DFT (r2SCAN) run on hexagonal AsMgRu (space group No. 189) finished: E_form = -0.4 eV/atom
r2SCAN+SOC run on trigonal GePt₂ (space group No. 157), point defect Rh_Ge (site 1 of 2), 1 out of 9 finished: electronic DOS in a window of about ±0.4 eV centered on the Fermi energy = 0.494 states/eV per atom
r2SCAN+D3(BJ)-ATM run on Ti6In2N (space group P-3m1), (10-10) surface, 10.2 Å film finished: calculated energy band gap = 0.0 eV
DFT (PBEsol) run on Sc2BiSe (space group R-3m), Ta substituting for Sc, 1 in 14 finished: electronic DOS in a window of about ±0.4 eV centered on the Fermi energy = 0.464 states/eV per atom
hybrid DFT (HSE06) run on monoclinic AgAu₄Sn (space group No. 12) finished: electronic DOS in a window of about ±0.2 eV centered on the Fermi energy = 0.212 states/eV per atom
mBEEF run on tetragonal Cd₆MgSe₈Zn (space group No. 119), point defect Sb_Se (next to 3 Cd and 1 Mg), 1 out of 16 (remark: doubtful: it includes the strain energy of another functional's geometry) finished: ΔE_sub = 2.6 eV
hybrid DFT (HSE06) run on Pb2SeTe (space group I41/amd), (110) surface, 8.9 Å film finished: calculated energy band gap = 1.5 eV; vs experimental value: bulk PbSe0.5Te0.5 (alloy, Fm-3m): band gap 0.3 eV (300 K, optical gap)
PET-OMat-S (machine-learned potential) run on monoclinic As₃Cd₃Pb₂Sb₃Sn (space group No. 8) finished: E_form = 0.0 eV/atom
N12 run on BaCaMnCoO5 (space group I4/mmm) finished: total magnetic moment per atom = 0.5 μB/atom
DFT (PBEsol) run on orthorhombic Al₂CuNi₂Ti (space group No. 38), neutral point defect Bᵢ, 24-atom cell, chemical potentials of the pure elements finished: formation energy E_f = 1.5 eV
r2SCAN+rVV10 run on W7Ni6 (space group R-3m) finished: calculated energy band gap = 0.0 eV
vdW-DF2 run on In4AlGaAs4Sb2 (space group C2/m) (remark: doubtful: it includes the strain energy of another functional's geometry) finished: ΔE_mix vs. P3̄m1 In₂AlAs₂Sb and P3̄m1 In₂GaAs₂Sb = 0.108 meV per atom
DFT (r2SCAN) run on monoclinic Ca₈Cu₃Ni (space group No. 6) finished: volume per atom = 30 Å³/atom
hybrid DFT (HSE06) run on InGa3Sb4 (space group Pm), neutral Sb-on-Ga antisite (site 1 of 3), 32-atom cell finished: calculated max. energy gap near E_F = 0.219 eV, calculated E_gap (HOMO-LUMO) = 0.219 eV, net μ_spin per cell = 0.000 μB, largest local spin magnetic moment μ_spin = 0.001 μB; vs experimental value: undoped Ga0.75In0.25Sb (alloy, F-43m): band gap 0.5 eV (polycrystal, 300 K, electrical and optical)
DFT (PBEsol) run on monoclinic N₆TiY₅ (space group No. 12), (0 1 0)-oriented surface, 15.1 Å thin film finished: WF = 2.5 eV
DFT (r2SCAN) run on trigonal Ir₂Mg₃Y₃Zn (space group No. 157) finished: electronic DOS in a window of about ±0.4 eV centered on the Fermi energy = 0.597 states/eV per atom